DFT results

With PET-MAD-S 1.6 (machine-learned potential), we obtain for GaAl2B2P3N2 (Imm2) an ω_max(Γ) of the simulation cell of 831.4 1/cm.
Calculations on KRb2Ag3O6 (P2/m) with revTPSS (remark: doubtful: it includes the strain energy of another functional's geometry) yield an enthalpy of formation of -0.61 eV atom⁻¹.
With DFT-PBEsol, we obtain for CuRhGe (P-62m) a N(E) within ~0.4 eV of EF of 0.320 states/eV per atom.
With GFN1-xTB (tight binding), we obtain for fluorine replacing sulfur (F_S) (site 7 of 7) in W3ReS7Se (P3m1) (1 in every 21 substituted) a N(E) within ~0.4 eV of EF of 0.370 states/eV per atom.
Calculations on a neutral Te vacancy (site 2 of 4) in TiMo3Te8 (Cm) (24-atom cell, from the pure elements) with DFT-HSE06 (remark: doubtful: it includes the strain energy of another functional's geometry) yield a formation energy E_f of 3.22 eV.
Calculations on HfP2O6F2 (P-3m1) with evGW0@PBEsol yield a calculated band gap of 8.48 eV.
With PET-MAD-S 1.6 (machine-learned potential), we obtain for HfTi2Sb (Cmcm) a lowest ω_opt(Γ) (< 0 if imaginary) of 54.64 1/cm.
Calculations on beryllium replacing bismuth (Be_Bi) in rhombohedral Ba2BiTaO6 (1 in every 4 substituted) with DFT-PBEsol (remark: doubtful) yield a total spin magnetic moment of the cell of 0.392 μB and a largest local spin magnetic moment μ_spin of 0.020 μB.
With PBEsol+SOC, we obtain for arsenic replacing magnesium (As_Mg) in MgC2 (P42/mnm) (1 in every 16 substituted) (remark: doubtful: the cell's symmetry or starting geometry may have kept it from a lower structure) a calculated maximum gap around the Fermi energy of 0.783 eV and a calculated occupied-unoccupied gap of 0.436 eV.
Calculations on a (101)-oriented BaAl2Te4 surface (P4/nbm) (5.2 Å thick) with N12 (remark: doubtful: it includes the strain energy of another functional's geometry) yield a surface energy per unit area of 0.14 J/m2.
Calculations on CaB4O7 (Pmn21) with TPSSh yield a calculated maximum gap around the Fermi energy of 7.787 eV and a calculated occupied-unoccupied gap of 7.787 eV.
Calculations on a neutral Mg vacancy (site 2 of 3) in SrMg5Y4 (P4/mmm) (40-atom cell, from the pure elements) with DFT-HSE06 (remark: doubtful: it includes the strain energy of another functional's geometry) yield a formation energy E_f of 1.32 eV.
With DFT-PBEsol, we obtain for Au3Cu (I4/mmm) an atomic volume of 15.7 A^3/atom. When Au3Cu (Pm-3m) is measured, the volume is 15.58 Å³/atom (diffraction).
Calculations on a neutral vacant aluminum site (Va_Al) (14-fold site) in LuFe4Al8 (I4/mmm) (periodic cell with 26 atoms) with HSEsol yield a N(E) within ~0.4 eV of EF of 0.335 states/eV per atom, a spin polarization near EF of -22.33 % and a largest local spin magnetic moment μ_spin of 2.659 μB.
With SevenNet-l3i5 (machine-learned potential), we obtain for ZnCdGaNO2 (P21) a GH of 44.42 GPa, a polycrystalline Young's modulus (Hill) of 119.4 GPa, an ω_max(Γ) of the simulation cell of 667.7 1/cm, a ΔE_mix vs. Cmc21 Zn2GaNO2 and Cmc21 Cd2GaNO2 of -0.506 meV per atom, a VRH Poisson's ratio of 0.344 and a polycrystalline longitudinal sound velocity of 5.578 km s⁻¹.
Calculations on a (10-10)-oriented Mg4NiAu2 surface (R-3m) (6.4 Å thick) with DFT (LDA) yield a N(E) within ~0.2 eV of EF of 0.449 states/eV per atom.
Calculations on a neutral palladium antisite on the ruthenium site (Pd_Ru) in Nb2RuPd5 (Pbam) (32-atom simulation cell, with respect to the elemental phases) with DFT-r2SCAN yield a formation energy E_f of 0.47 eV.
Calculations on a (100)-oriented Ir2Co4Pt surface (Imm2) (5.2 Å thick) with PET-OMat-S (machine-learned potential) yield a surface energy per unit area of 2.39 J/m2.
With DFT-PBEsol, we obtain for ordered In0.5Al0.5S (C2/m) a shortest interatomic distance of 2.244 angstrom.
With HISS, we obtain for the (11-20) surface of NaGeP (P63mc) (3.6 Å film) a calculated band gap of 1.69 eV.
Calculations on the (100) surface of CoPdSi (P4/nmm) (10.5 Å film) with DFT-r2SCAN yield a surface energy per unit area of 1.92 J/m2.
Calculations on chlorine replacing sulfur (Cl_S) (next to 1 Sb) in Rb2Ba3Cu2Sb2S10 (P-1) (1 in every 20 substituted) with DFT (LDA) yield a total spin magnetic moment of the cell of 0.993 μB and a largest local spin magnetic moment μ_spin of 0.310 μB.
Calculations on tin replacing indium (Sn_In) (site 6 of 7) in In7GaAs6Sb2 (Pm) (1 in every 14 substituted) with MACE-MPA-0 (machine-learned potential) yield a substitutional energy of 0.75 eV.
With HISS, we obtain for a (010) film of Mg3In2Ga (about 14 Å thick ({110} on the underlying tetragonal axes), with Ge for the outermost Ga) a calculated band gap of 0.00 eV.
Calculations on a neutral Te interstitial in Y8ZnTe4Se3 (R-3m) (32-atom cell, from the pure elements) with DFT-HSE06 (remark: doubtful: it includes the strain energy of another functional's geometry) yield a formation energy E_f of 1.01 eV.
With HSE12, we obtain for Sr2SbBr (R-3m) a calculated lowest direct band-gap energy E_dir of 1.856 eV and a hole effective mass mh* harmonically averaged over directions of 0.517 m_e.
With DFT-r2SCAN, we obtain for CaTi2O4 (Cmcm) a unit cell dimension a of 3.072 angstrom, a b-axis length of 9.703 angstrom and a unit cell dimension c of 10.03 angstrom. As measured, CaTi2O4 (Cmcm) has a = 9.718, b = 9.96, c = 3.14 Å (orthorhombic CaTi2O4 type (Bbmm), Bbmm setting, single crystal X-ray diffraction, on the paper's own axes).
With optB88-vdW, we obtain for lanthanum on a lattice site (La_Ti) in alpha-Ti (1 in every 36 substituted) a N(E) within ~0.4 eV of EF of 1.369 states/eV per atom.
With DFT-PBEsol, we obtain for the (001) surface of NpAs (Fm-3m) (14.3 Å film) a ⟨dNN⟩ of 2.824 angstrom, a distance between the top and bottom atomic planes of the slab of 11.69 angstrom and a shortest interatomic distance of 2.772 angstrom.
Calculations on a (110)-oriented V5WRu4 surface (P4/mmm) (8.5 Å thick) with DFT-r2SCAN yield a N(E) within ~0.2 eV of EF of 0.930 states/eV per atom.
With r2SCAN+rVV10, we obtain for Fe substituting for Ti (site 2 of 2) in HfTi2SiO8 (Cmm2) (1 in 4) a total spin magnetic moment of the cell of 4 μB and a largest local spin magnetic moment μ_spin of 3.212 μB.
With r2SCAN+rVV10, we obtain for arsenic replacing manganese (As_Mn) in AlB2-type MnB2 (1 in every 8 substituted) (remark: not the ground state) a substitutional energy of 4.83 eV.